Simulation summary

1. Ga<sub>3</sub>PtLa<sub>2</sub> [#44]: HISS average volume per atom 24 Å3/atom
2. HgCd<sub>2</sub>S<sub>2</sub>Te [#156]: PBEsol average volume per atom 28 Å3/atom
3. wurtzite MgTe: PBEsol average volume per atom 33 Å3/atom [expt.: volume 32.42 Å³/atom (diffraction)]
4. Pb<sub>2</sub>AlIn [#123]: rev-vdW-DF2 average volume per atom 27 Å3/atom